DFT results

| formula | space group | system | functional | remark | result | measured |
|---|---|---|---|---|---|---|
| Ir2RhAg | P3m1 | - | PET-OMat-S (machine-learned potential) | - | C44 53.64 GPa; Poisson's ratio from the Hill-averaged bulk and shear moduli 0.317; speed of sound (longitudinal, polycrystalline) 4.475 km/s; S-wave velocity of the polycrystalline material 2.315 km/s; elastic Debye temperature θ_D 312.2 K | - |
| HfNbN | P3m1 | - | r2SCAN | - | compression modulus 225 GPa | - |
| Ti2VCN2 | I4mm | - | PET-OMAD-S (machine-learned potential) | - | isotropic shear modulus μ (Hill approximation) 166.3 GPa; aggregate Young's modulus Y (VRH) 414.0 GPa; C11 490.2 GPa; C12 200.0 GPa; C13 130.2 GPa; C33 530.2 GPa | - |
| BaS3 | P-421m | - | PBEsol | - | isotropic shear modulus μ (Hill approximation) 25.56 GPa; aggregate Young's modulus Y (VRH) 63.51 GPa; C11 66.31 GPa; C12 36.80 GPa; C13 24.83 GPa | - |
| γ-MgAgSb | - | - | PBEsol | - | compression modulus 67 GPa | - |
| sinoite (Si2N2O) | - | at 8 GPa | PBEsol | - | electron effective mass 0.46 m_0 | - |
| Ru3Al | Fm-3m | - | r2SCAN | doubtful | average volume per atom 14 Å³ per atom | - |
| NaNCO | R3m | - | PBEsol | - | electron effective mass 0.65 m_0 | - |
| hcp Re | P63/mmc | - | PBEsol | - | DOS near E_F (about ±0.2 eV) 0.830 states/eV per atom; Fermi velocity averaged over the Fermi surface 5.788 10⁵ m/s; isotropic shear modulus μ (Hill approximation) 189.7 GPa; aggregate Young's modulus Y (VRH) 490.3 GPa; C11 656.5 GPa; C12 289.6 GPa | shear modulus 178 GPa, Young's modulus 460 GPa (hcp, 293 K), C11 618.2 GPa (hexagonal, single crystal, 298 K), C12 270 GPa (single crystal, 298 K, adiabatic) |
| wurtzite ZnSe | P63mc | - | HSE06@PBE | - | computed E_g 2.4 eV | band gap 2.8 eV (wurtzite, 300 K, direct) |
| rocksalt CaSe | Fm-3m | +1% biaxial strain in the (001) plane | PBEsol | - | strain energy 1.896 meV/atom; average in-plane stress (σ_xx + σ_yy)/2 (tensile > 0) 1.232 GPa | - |
| Nb2CN | P4/mmm | - | PBEsol | - | C33 703.5 GPa; C44 146.1 GPa; Poisson's ratio from the Hill-averaged bulk and shear moduli 0.257; speed of sound (longitudinal, polycrystalline) 8.437 km/s; S-wave velocity of the polycrystalline material 4.826 km/s; elastic Debye temperature θ_D 723.5 K | - |